## ferroelectric orthorhombic HfO2
r2SCAN meta-GGA results
lattice parameter along the a axis: 5.222 Å
lattice constant b: 5.008 Å
lattice parameter c: 5.037 Å
crystallographic density D_x: 10.61 g/cm^3
average nearest-neighbor distance: 2.053 Å
experiment: HfO2 (tetragonal, P42/nmc): density = 10.1 g/cm³

## L12 TiCo3 [Pm-3m], +1.6% uniaxial strain along [111]
DFT (PBEsol) results
lattice parameter along the a axis: 3.564 Å
crystallographic density D_x: 8.245 g/cm^3
average nearest-neighbor distance: 2.503 Å
shortest center-to-vertex distance in the Ti coordination polyhedron: 2.503 Å
first-shell Ti bond distance (max.): 2.536 Å
experiment: unstrained TiCo3 (Pm-3m): a = 3.612 Å (295 K)

## Cu4Zn2SnGeSe8 [#5]
HSE06 hybrid DFT results
remark: doubtful: the cell may not be fully relaxed
lattice parameter along the a axis: 8.042 Å
lattice constant b: 11.28 Å
lattice parameter c: 8.049 Å
crystallographic density D_x: 5.497 g/cm^3
average nearest-neighbor distance: 2.433 Å

## V4Ru8Ga3Si [#47], uniaxial strain ε = -3% along [010]
r2SCAN meta-GGA results
lattice parameter along the a axis: 6.011 Å
lattice constant b: 5.778 Å
lattice parameter c: 6.029 Å
crystallographic density D_x: 9.909 g/cm^3
average nearest-neighbor distance: 2.563 Å
shortest center-to-vertex distance in the Si coordination polyhedron: 2.554 Å

## IrSn4 [#68], -2.4% biaxial strain parallel to (010)
r2SCAN meta-GGA results
lattice parameter along the a axis: 6.198 Å
lattice constant b: 11.83 Å
lattice parameter c: 6.152 Å
crystallographic density D_x: 9.822 g/cm^3
average nearest-neighbor distance: 2.741 Å
shortest center-to-vertex distance in the Ir coordination polyhedron: 2.741 Å

## Pt6Mn5Fe [#12]
DFT (PBEsol) results
remark: not the ground state
lattice parameter along the a axis: 9.144 Å
lattice constant b: 5.523 Å
lattice parameter c: 8.101 Å
crystallographic density D_x: 14.59 g/cm^3
average nearest-neighbor distance: 2.630 Å
angle between the a and c axes of the conventional cell: 123.4 °

## CoSb2-type IrN2, uniaxial strain ε = +1% along [010]
HSE06 hybrid DFT results
lattice parameter along the a axis: 4.810 Å
lattice constant b: 4.934 Å
lattice parameter c: 4.851 Å
crystallographic density D_x: 13.35 g/cm^3
average nearest-neighbor distance: 1.623 Å
shortest center-to-vertex distance in the Ir coordination polyhedron: 2.040 Å

## C4H5N3O2 [P1], at 3 GPa
r²SCAN+D3(BJ) results
lattice parameter along the a axis: 3.528 Å
lattice constant b: 5.441 Å
lattice parameter c: 6.113 Å
crystallographic density D_x: 1.853 g/cm^3
average nearest-neighbor distance: 1.169 Å
shortest center-to-vertex distance in the N coordination polyhedron: 1.231 Å
experiment: C4H5N3O2 (P1): a = 3.898, b = 5.723, c = 6.267 Å (single crystal, 104.8 K, single-crystal X-ray diffraction, on the paper's own axes)

## Ba3Ga2Ge2 [#71], -1.2% biaxial strain parallel to (001)
r2SCAN meta-GGA results
lattice parameter along the a axis: 4.284 Å
lattice constant b: 5.025 Å
lattice parameter c: 19.95 Å
crystallographic density D_x: 5.387 g/cm^3
average nearest-neighbor distance: 2.931 Å
shortest center-to-vertex distance in the Ge coordination polyhedron: 2.568 Å

## In2GeS4 [#119], at p = 8 GPa
r2SCAN meta-GGA results
lattice parameter along the a axis: 5.208 Å
lattice parameter c: 10.07 Å
crystallographic density D_x: 5.234 g/cm^3
average nearest-neighbor distance: 2.527 Å
shortest center-to-vertex distance in the Ge coordination polyhedron: 2.504 Å
first-shell Ge bond distance (max.): 2.604 Å

## Sc3IrO6 [#148], -0.5% biaxial strain parallel to (0001)
r2SCAN meta-GGA results
lattice parameter along the a axis: 8.835 Å
lattice parameter c: 10.47 Å
crystallographic density D_x: 5.956 g/cm^3
average nearest-neighbor distance: 2.068 Å
shortest center-to-vertex distance in the Ir coordination polyhedron: 2.058 Å
first-shell Ir bond distance (max.): 2.091 Å

## VW4Ge3 [#140], +1.5% biaxial strain parallel to (001)
r2SCAN meta-GGA results
lattice parameter along the a axis: 9.973 Å
lattice parameter c: 4.835 Å
crystallographic density D_x: 13.87 g/cm^3
average nearest-neighbor distance: 2.568 Å
shortest center-to-vertex distance in the V coordination polyhedron: 2.417 Å
first-shell V bond distance (max.): 2.592 Å

## HfTiNi2Cu2In2 [#115], P-4m2 site ordering, fraction of unlike pairs = 67%
r2SCAN meta-GGA results
lattice parameter along the a axis: 4.297 Å
lattice parameter c: 6.657 Å
crystallographic density D_x: 9.463 g/cm^3
average nearest-neighbor distance: 2.695 Å

## KAlS2 [#5]
r2SCAN meta-GGA results
lattice parameter along the a axis: 12.12 Å
lattice constant b: 7.020 Å
lattice parameter c: 5.817 Å
crystallographic density D_x: 1.789 g/cm^3
average nearest-neighbor distance: 2.472 Å
angle between the a and c axes of the conventional cell: 102.3 °

## Lu2S3 [#62], uniaxial strain ε = -1% along [001]
r2SCAN meta-GGA results
lattice parameter along the a axis: 10.45 Å
lattice constant b: 3.778 Å
lattice parameter c: 10.28 Å
crystallographic density D_x: 7.303 g/cm^3
average nearest-neighbor distance: 2.714 Å
shortest center-to-vertex distance in the S coordination polyhedron: 2.687 Å
experiment: unstrained Lu2S3 (rhombohedral, R-3c): density = 6.26 g/cm³ (298 K)

## Ti6CrSb2 [#38]
DFT (PBEsol) results
lattice parameter along the a axis: 3.377 Å
lattice constant b: 12.60 Å
lattice parameter c: 7.256 Å
crystallographic density D_x: 6.267 g/cm^3
average nearest-neighbor distance: 2.635 Å
shortest center-to-vertex distance in the Cr coordination polyhedron: 2.427 Å

## LiCr11O17 [#160]
PBE+U results
lattice parameter along the a axis: 5.944 Å
lattice parameter c: 36.76 Å

## In2Ga4Te3S3 [#8]
r²SCAN+D3(BJ) results
lattice parameter along the a axis: 16.80 Å
lattice constant b: 3.931 Å
lattice parameter c: 10.16 Å
crystallographic density D_x: 5.060 g/cm^3
average nearest-neighbor distance: 2.483 Å
angle between the a and c axes of the conventional cell: 105.1 °

## Li2TlGaSe4 [#121]
HSE06 hybrid DFT results
lattice parameter along the a axis: 5.773 Å
lattice parameter c: 12.01 Å
crystallographic density D_x: 5.011 g/cm^3
average nearest-neighbor distance: 2.478 Å
shortest center-to-vertex distance in the Ga coordination polyhedron: 2.420 Å
first-shell Ga bond distance (max.): 2.420 Å

## Mn2RuAuSb2 [P-4m2]
DFT (PBEsol) results
lattice parameter along the a axis: 4.297 Å
lattice parameter c: 6.270 Å
crystallographic density D_x: 9.343 g/cm^3
average nearest-neighbor distance: 2.620 Å
shortest center-to-vertex distance in the Sb coordination polyhedron: 2.593 Å
first-shell Sb bond distance (max.): 3.321 Å

## CoAuSn [#139], at p = 3 GPa
r2SCAN meta-GGA results
lattice parameter along the a axis: 4.023 Å
lattice parameter c: 12.38 Å
crystallographic density D_x: 12.42 g/cm^3
average nearest-neighbor distance: 2.644 Å
shortest center-to-vertex distance in the Au coordination polyhedron: 2.637 Å
first-shell Au bond distance (max.): 2.845 Å

## CH7N7O4 [Pc], at 4.5 GPa
HSE06+D3 results
lattice parameter along the a axis: 3.215 Å
lattice constant b: 6.948 Å
lattice parameter c: 13.39 Å
crystallographic density D_x: 2.030 g/cm^3
average nearest-neighbor distance: 1.111 Å
shortest center-to-vertex distance in the N coordination polyhedron: 1.004 Å
experiment: CH7N7O4 (Pc): a = 3.599 Å (single crystal, 293 K, single-crystal X-ray diffraction, on the paper's own axes)

## Pd3RhNi [#8]
DFT (PBEsol) results
lattice parameter along the a axis: 8.486 Å
lattice constant b: 3.782 Å
lattice parameter c: 5.995 Å
crystallographic density D_x: 11.72 g/cm^3
average nearest-neighbor distance: 2.648 Å
angle between the a and c axes of the conventional cell: 134.9 °

## UO2Br [#63], uniaxial strain ε = +2.4% along [100]
rVV10 results
lattice parameter along the a axis: 4.269 Å
lattice constant b: 20.07 Å
lattice parameter c: 4.015 Å
crystallographic density D_x: 6.758 g/cm^3
average nearest-neighbor distance: 2.358 Å
shortest center-to-vertex distance in the Br coordination polyhedron: 2.979 Å
experiment: UO2Br (Cmcm): a = 4.106, b = 20.2, c = 3.98 Å (diffraction, on the paper's own axes)